Simulation summary

Crystal & Symmetry & Theory & Remark & Calculated optical gap E_opt from G_0W_0 plus the Bethe-Salpeter equation [eV] & experimental value \\
\hline
beta-GaS & P63/mmc & G0W0 with the Wannier-Mott model (from r2SCAN) & estimated for the indirect exciton, with the direct one at 3.18 eV, and with the binding by the Wannier-Mott model & 2.96 & band gap = 2.5 eV \\
LiAlC & F-43m & G0W0 with the Wannier-Mott model (from r2SCAN) & estimated for the indirect exciton, with the direct one at 4.52 eV, and with the binding by the Wannier-Mott model & 1.80 & - \\
H3AsO3 & R-3, rhombohedral & G0W0 with the Bethe-Salpeter equation (from r2SCAN) & estimated for the indirect exciton, with the direct one at 5.91 eV & 5.80 & - \\
β-CaB4O7 & - & G0W0 with the Bethe-Salpeter equation (from r2SCAN) & estimated for the indirect exciton, with the direct one at 9.74 eV & 9.36 & - \\
perovskite SrSnO3 & Pnma, orthorhombic & G0W0 with the Wannier-Mott model (from r2SCAN) & with the binding by the Wannier-Mott model & 3.81 & band gap = 4.16 eV \\
CsAuS & Cmcm, orthorhombic & G0W0 with the Bethe-Salpeter equation (from r2SCAN) & estimated for the indirect exciton, with the direct one at 3.24 eV & 2.99 & - \\
LiTlMg2Te3 & P3m1, trigonal & G0W0 with the Wannier-Mott model (from r2SCAN) & with the Wannier-Mott model standing in for that equation, estimated for the indirect exciton, with the direct one at 3.25 eV & 2.75 & - \\
LaVO4 & P21/c, monoclinic & G0W0 with the Bethe-Salpeter equation (from r2SCAN) & estimated for the indirect exciton, with the direct one at 4.32 eV & 4.19 & band gap = 3.5 eV (monoclinic monazite, powder) \\